Calculated properties

TM predicts that HfRhSi2 (space group Pmn21, No. 31) has a formation energy of -0.86 eV per atom.
TM gives ditantalum pentoxide (Ta2O5) (space group Pmmn, No. 59) (-3% (001) biaxial strain, out-of-plane dimension fixed) an energy relative to the unstrained cell of 43.20 meV/atom and a mean in-plane stress, positive in tension of -16.55 GPa.
r2SCAN meta-GGA predicts that Mg2STe (space group P3m1, No. 156) (biaxial ε_∥ = +1.5%, (0001) plane) has a lattice constant a of 4.350 Å, a lattice constant c of 6.885 Å, a density of 3.065 g/cm³, a mean distance to the nearest neighbour of 2.546 Å, a shortest distance from Mg to its first shell of neighbours of 2.441 Å and a longest distance from Mg to its first shell of neighbours of 2.810 Å.
r2SCAN meta-GGA predicts that Sc4Ag4AlGa3 (space group Imm2, No. 44) has a theoretical band gap of 0.00 eV.
PET-OMAD-S (machine-learned potential) predicts that Hf5ZrAs8 (space group I-4, No. 82) has a transverse speed of sound in a polycrystal of 2.534 km/s and an elastic Debye temperature of 316.6 K.
GGA-PBEsol predicts that EuOH (space group R-3m, No. 166) has a lowest optical phonon at the zone centre (negative if imaginary) of 99.73 cm⁻¹.
OFR2 predicts that zirconium disilicide (ZrSi2) (space group Cmcm, No. 63) (biaxial ε_∥ = -2%, (001) plane) has a volume of 16.1 Å³ per atom. In experiments on unstrained ZrSi2 (Cmcm), the volume is 16.71 Å³/atom (diffraction).
DFT-LDA predicts that rock-salt SrO (space group Fm-3m) (remark: without LO-TO splitting) has a highest zone-center phonon frequency of 220 cm⁻¹. Measurements on SrO (Fm-3m) find a highest zone-centre phonon of 224.2 cm⁻¹ (TO mode).
r²SCAN+D3(BJ) gives BaAlAgGe2 (space group I-4m2, No. 119) a volume of 22.2 Å³ per atom.
DFT-LDA gives Ge2Sn2TeSSe2 (space group Cm, No. 8) (remark: doubtful: it includes the strain energy of another functional's geometry) an energy of mixing from GeSnSSe and GeSnTeSe in the Cm structure of 12.54 meV/atom.
Stillinger-Weber (force field) predicts that CdZn2SeTe2 (space group P2, No. 3) (+2.4% strain applied along the [010] axis) (remark: doubtful: it relaxed to a cell whose proportions differ from the given one's by over 8%) has a volume of 26.5 Å³ per atom.
BEEF-vdW gives NbFeCoSi (space group F-43m, No. 216) a density of states within about 0.2 eV of the Fermi level of 0.293 states/eV per atom, a mean Fermi velocity of 2.457 10⁵ m/s, a spin polarisation near the Fermi level of 90.74 % and a largest spin moment on one atom of 1.127 μB.
GGA-PBEsol gives In4Ga3N2As5 (space group R3m) a density of states within about 0.4 eV of the Fermi level of 0.159 states/eV per atom.
r2SCAN meta-GGA predicts that ZrV5W2 (space group I4/mmm, No. 139) has a volume of 14.9 Å³ per atom.
HSE06 hybrid DFT gives MgPb2HgTe4 (space group Pm, No. 6) a theoretical smallest direct gap of 1.130 eV.
HSE06 hybrid DFT predicts that GaB2N2As (space group P3m1, No. 156) (at the lattice parameters of GaB2N2P) has a theoretical band gap of 0.00 eV.